When wurtzite cadmium(II) oxide is calculated with HISS, the volume is 16 Å³ per atom. In experiments on CdO (Fm-3m), the volume is 12.95 Å³/atom (diffraction).
When orthorhombic BaSi2 [Pnma] (+1% uniaxial strain along [001]) is calculated with DFT-PBEsol, the volume is 28 Å³ per atom. In experiments on unstrained BaSi2 (Pnma), the volume is 29.03 Å³/atom (diffraction).
We ran DFT-HSE06 on CoTa2 [I4/mcm] (under biaxial strain of -1% in the (001) plane) and found that its volume is 15 Å³ per atom. As measured, unstrained CoTa2 (I4/mcm) has a volume of 15.49 Å³/atom (diffraction).
We ran HISS on Ni3Pt [R-3m] (remark: doubtful) and found that its volume is 13 Å³ per atom.